| Formula | Space group | experiment | Method | Volume per atom [Å³/atom] |
|---|---|---|---|---|
| CdGe$_3$Te$_4$ | R3m | - | DFT (r2SCAN) | 28.2 |
| LiMgAgSi | F-43m | - | r2SCAN+rVV10 | 15.6 |
| zirconium dibromide (ZrBr$_2$) | P6$_3$/mmc | - | HSE06+D3 | 23.4 |
| MgAg$_3$ | P4/mmm | MgAg3 (Pm-3m): volume 17.34 Å³/atom (diffraction) | DFT (r2SCAN) | 17.5 |
| Sc3O4 | Fd-3m | - | DFT (r2SCAN) | 12.4 |
| AgCuO$_2$ | C2/m | AgCuO2 (R-3m): volume 12.39 Å³/atom (diffraction) | DFT (r2SCAN) | 12.0 |
| CuAu$_3$Ga$_3$AlTe$_8$ | P$\bar{4}$ | - | DFT (r2SCAN) | 29.4 |
| LiAg$_2$SbSeS$_3$ | P1 | - | DFT (r2SCAN) | 24.1 |
| Hf$_4$CN$_3$ | Pm$\bar{3}$m | - | DFT (r2SCAN) | 11.8 |
| Cs$_2$Ni(O$_2$)$_2$ | Immm | - | r2SCAN+U | 23.4 |
| InAsS$_4$ | I$\bar{4}$ | - | DFT (r2SCAN) | 26.4 |
| Fe$_2$CoNi | P4/mmm | - | DFT (r2SCAN) | 11.4 |